With PBE+D3(BJ), we obtain for LiSb$_2$NbO$_6$ (P4mm) a computed smallest direct gap of 1.132 eV.

Calculations on wurtzite cadmium telluride (P6$_3$mc) (-1.5% uniaxial strain along [0001]) with bond-order (force field) yield a volume of 33.9 Å³ per atom. Experiment gives unstrained CdTe (F-43m) a volume of 34.01 Å³/atom (diffraction).

With PBEsol, we obtain for BST50 (Pm) (at 1.5 GPa) a longest center-to-vertex distance in the Sr coordination polyhedron of 2.838 angstrom and a relative volume change of -1.031 %.

Calculations on MnCo (P$\bar{6}$m2) with PBEsol yield a volume of 10.0 Å³ per atom.

Calculations on SrAl$_2$TiO$_6$ (P4/mmm) with rigid-ion Morse (force field) (remark: without LO-TO splitting) yield a highest-frequency Γ mode without LO–TO splitting of 858 1/cm.

With RPBE, we obtain for a sheet of Ti2SSe3 (on the lattice of Sn2SSe3) a directionally averaged hole effective mass (harmonic mean) of 0.250 mₑ.

Calculations on KCoAsO4 (R-3) with r2SCAN yield a net magnetization of 0.43 μB/atom. Measurements on KCoAsO4 (R-3) find a saturation moment per atom of 0.3143 μB (powder, in a saturating field, 2 K, SQUID magnetisation).

Calculations on GaAlO$_3$ (Pm$\bar{3}$m) with r2SCAN yield a volume of 9.5 Å³ per atom.

Calculations on Sc2Si3N4O3 (P-421m) with PBE0 yield a computed smallest direct gap of 5.066 eV.

With PBE0, we obtain for Ag$_3$AsSe$_3$ (R3c) (+2.25% biaxial strain in the (0001) plane) a computed smallest direct gap of 2.270 eV.

With PBEsol, we obtain for ScNi5 (P6/mmm) (-2.4% uniaxial strain along [0001], other dimensions held) a net magnetization of 0.25 μB/atom.

With PBE, we obtain for Rh2NiCu (Cm) a near-Fermi-level density of states (DOS, window half-width ≈ 0.2 eV) of 1.446 states/eV per atom and a ⟨v$_F$⟩ of 2.060 10⁵ m/s.

With PBEsol, we obtain for GaAl2As3 (Cmcm) (at 2 GPa) a near-Fermi-level density of states (DOS, window half-width ≈ 0.4 eV) of 0.371 states/eV per atom.

Calculations on IrRuGe$_2$ (Pmc2$_1$) with TPSS (remark: doubtful: it includes the strain energy of another functional's geometry) yield a formation energy of -0.29 eV/atom.

With PBE0, we obtain for PbTiO3 (Amm2) (+2% biaxial strain in the (001) plane, other dimensions held) a computed band gap of 4.30 eV.

With PBEsol, we obtain for HfPbSi4N8 (Pm) a volume of 12.3 Å³ per atom.

With LAK, we obtain for W$_2$MoO$_9$ (Cmmm) a directionally averaged hole effective mass (harmonic mean) of 1.852 mₑ.

With rev-vdW-DF2, we obtain for VSnS$_2$Se$_2$ (P3m1) (on the lattice of NbSnS2Se2) a net magnetization of 0.17 μB/atom.

With SevenNet-0 (machine-learned potential), we obtain for InGaNAs (R3m) a volume of 20.0 Å³ per atom.

With PBEsol, we obtain for titanium orthosilicate (P6$_3$) (on the lattice of GeSiO4) an average nearest-neighbor distance of 1.641 angstrom.

Calculations on InAlBi2 (Pmmm) (+5.4% shear strain between [001] and [100]) with PET-OMAD-S (machine-learned potential) yield a ΔE vs. the undeformed cell of 4.349 meV per atom and a shear stress σ$_s$ of 0.970 GPa.

With PBEsol, we obtain for NaLiTaNbS$_6$ (R3) a volume of 19.9 Å³ per atom.

Calculations on layered Li2MnO3 (C2/m) with PBEsol (remark: not the ground state) yield a shortest O–neighbor distance in the first coordination shell of 1.890 angstrom and a longest center-to-vertex distance in the O coordination polyhedron of 2.142 angstrom.

Calculations on Ca$_2$TiSnO$_6$ (P4/mmm) with rigid-ion Morse (force field) yield a G$_H$ of 99.33 GPa, an aggregate Young's modulus Y (VRH) of 248.6 GPa, a second-order elastic constant C$_{11}$ of 301.8 GPa, a second-order elastic constant C$_{12}$ of 96.35 GPa, a second-order elastic constant C$_{13}$ of 98.91 GPa and a second-order elastic constant C$_{33}$ of 308.7 GPa.